Computed values

| Crystal | Space group | Case | Theory | Remark | Result | measured |
|---|---|---|---|---|---|---|
| Pd4Gd2SiGe3 | Amm2 | - | HISS | - | volume 18.0 Å3/atom | - |
| (10-10)-oriented AlCo4W surface | P-3m1 | 8.0 Å film | HSE06 | doubtful: it includes the strain energy of another functional's geometry | E_surf 1.95 J/m2 | - |
| Sc6IrCo5 | Cmmm | (010) surface, 6.6 Å film | vdW-DF-cx | doubtful | magnetic moment 0.05 μB per atom | - |
| α-FeSi2 | - | germanium atom occupying a silicon lattice site (Ge_Si), 1 in 16 | PBEsol | - | DOS near EF (about ±0.4 eV) 0.417 states/eV per atom | - |
| Mg2Pb10Te5Se6S | I4mm | - | GW (G₀W₀@r2SCAN) | - | calculated energy gap 0.58 eV | - |
| Ag3Au7 | P-1 | neutral gold monovacancy (V_Au) (site 2 of 4), 30-atom cell | HISS | doubtful | DOS near EF (about ±0.4 eV) 0.205 states/eV per atom | - |
| tetragonal RuSrO3 | I4/mcm | - | r2SCAN | - | lattice parameter a 5.514 Å; length of lattice vector c 7.978 Å | - |
| YIn6GaN8 | P-42m | neutral Y-on-In antisite (site 2 of 3), 32-atom cell | r2SCAN | - | average nearest-neighbor outward relaxation at the defect site 0.057 Å; largest host-atom relaxation distance 0.057 Å | - |
| PdNb3Ti4 | Pmmm | neutral palladium antisite on the niobium site (Pd_Nb) (site 1 of 2), 32-atom cell, from the pure elements | r2SCAN+D3(BJ) | doubtful: it includes the strain energy of another functional's geometry | ΔEf -1.53 eV | - |
| Zn7Pd | Fm-3m | neutral zinc monovacancy (V_Zn) (next to 2 Pd and 10 Zn), 32-atom cell, Pd-rich | r2SCAN+rVV10 | doubtful | ΔEf 0.21 eV | - |
| (110)-oriented AlInZr2 surface | Pmmm | 10.0 Å film | AM05 | - | DOS near EF (about ±0.2 eV) 0.954 states/eV per atom | - |
| AlY3Mg2 | P-3m1 | cadmium atom occupying a magnesium lattice site (Cd_Mg), 1 in 12 | r2SCAN+D3(BJ)-ATM | - | DOS near EF (about ±0.4 eV) 0.776 states/eV per atom | - |
| PdSr2O4 | Pbam | - | r2SCAN+D3(BJ)-ATM | - | formation energy -2.03 eV/atom | - |
| RhKF6 | - | slab model of the (11-20) surface, about 8 Å thick, with Cl for the outermost F | HSE06 | - | ionization potential (IP) 7.55 eV | - |
| (001)-oriented Fe4HfGe6 surface | I-42m | 13.0 Å film | HISS | doubtful: it includes the strain energy of another functional's geometry | E_surf 1.93 J/m2 | - |
| GaAlB4 | Immm | - | PBEsol | - | volume 8.9 Å3/atom | - |
| AlCu5Pt4 | P-1 | - | r2SCAN | - | formation energy -0.38 eV/atom | - |
| yttrium aluminum garnet (Al5Y3O12) | - | hafnium atom occupying an yttrium lattice site (Hf_Y), 1 in 12 | HSE06 | doubtful: two programs disagree under PBEsol | energy of substitution 2.69 eV | - |
| Co3Zn | P4/mmm | (110) surface, 8.9 Å film | r2SCAN | - | vacuum work function 4.41 eV | - |
| (10-10)-oriented α-UO3 surface | P-3m1 | 16.3 Å film | HSE06 | - | calculated energy gap 2.99 eV | UO3 (P-3m1): band gap 2.26 eV (film, UV-vis spectroscopy) |
| SrRhSn | P4/nmm | - | PBEsol | - | B0 52 GPa | - |
| Ga2NAs | Pm | neutral arsenic monovacancy (V_As) (site 3 of 3), 24-atom cell, from the pure elements | PBEsol | - | ΔEf 1.41 eV | - |
| (11-20)-oriented Ga2Pd2LaBa surface | P-3m1 | 6.8 Å film | PBEsol | - | vacuum work function 3.05 eV | - |
| (100)-oriented In2PdIrBa surface | P4/nmm | 4.7 Å film | LDA | doubtful: it includes the strain energy of another functional's geometry | E_surf 0.90 J/m2 | - |
| SnBa3O | Imma | - | HSE06 | - | formation energy -1.50 eV/atom | - |
| (10-10)-oriented AlY6Te2 surface | P-62m | 21.3 Å film | r2SCAN+SOC | doubtful: it includes the strain energy of another functional's geometry | E_surf 0.68 J/m2 | - |
| Sc2HfO5 | Cmcm | - | r2SCAN | - | crystal density 5.389 g/cc; ⟨dNN⟩ 2.037 Å; lattice parameter a 3.933 Å; lattice parameter b 10.43 Å; length of lattice vector c 10.47 Å; average bond length from Hf to its 6 closest atoms 2.083 Å | - |
| Ti3CN2 | Cmcm | (010) surface, 12.7 Å film | r2SCAN+rVV10 | - | E_surf 1.96 J/m2 | - |
| (11-20)-oriented ZnPtBa surface | P-6m2 | 13.2 Å film | MACE-MPA-0 (machine-learned potential) | - | E_surf 0.63 J/m2 | - |
| NiNbGe | Pnma | - | HSE06 | - | volume 14.0 Å3/atom | - |
| (0001)-oriented MnSr3N3 surface | P6_3/m | 13.0 Å film | HISS | - | largest local spin magnetic moment μ_spin 1.764 Bohr magnetons | - |
| (100)-oriented RbCsH2Cl4 surface | I422 | 7.2 Å film | PBEsol | - | CBM depth below vacuum 1.73 eV | - |